## Ac5Si3 (I4/mcm)
r2SCAN meta-GGA results
average volume per atom: 32 Å³/atom

## TcMo$_{17}$S$_{36}$ (Amm2)
r2SCAN+rVV10 results
average volume per atom: 18 Å³/atom

## Hf3GeSi5 (F222)
r2SCAN meta-GGA results
average volume per atom: 16 Å³/atom

## W$_2$Te$_2$SeS (P$\bar{1}$)
r2SCAN+rVV10 results
average volume per atom: 23 Å³/atom

## AlTe (aluminium monotelluride) (P6$_3$/mmc)
HSE06 hybrid DFT results
average volume per atom: 34 Å³/atom

## AsO (P3m1)
r2SCAN meta-GGA results
average volume per atom: 25 Å³/atom

## Ga2CrS4 (I-4)
r2SCAN meta-GGA results
average volume per atom: 22 Å³/atom

## InSb (indium monoantimonide) (R$\bar{3}$m)
r2SCAN+rVV10 results
average volume per atom: 34 Å³/atom
measured: InSb (F-43m): volume = 33.85 Å³/atom (diffraction)

## Nb$_8$Al$_7$MnO$_{31}$F (P1)
r2SCAN meta-GGA results
average volume per atom: 12 Å³/atom

## RhLa$_5$Sb$_4$ (P4/nmm)
r2SCAN+rVV10 results
average volume per atom: 33 Å³/atom

## In$_2$CuLiS$_4$ (I$\bar{4}$)
r2SCAN meta-GGA results
average volume per atom: 22 Å³/atom

## V$_7$Li$_2$Si$_4$S$_{16}$ (Pm)
r2SCAN+rVV10 results
average volume per atom: 18 Å³/atom

## CoGe$_2$Si$_2$ (P4bm)
r2SCAN meta-GGA results
average volume per atom: 15 Å³/atom

## Sn$_5$O$_6$ (P2/c)
r2SCAN+rVV10 results
average volume per atom: 16 Å³/atom

## Ir$_2$HfY (Fm$\bar{3}$m)
r2SCAN meta-GGA results
average volume per atom: 19 Å³/atom

## VP$_2$O$_7$ (C2/c)
r2SCAN meta-GGA results
average volume per atom: 12 Å³/atom
measured: volume = 12.21 Å³/atom (diffraction)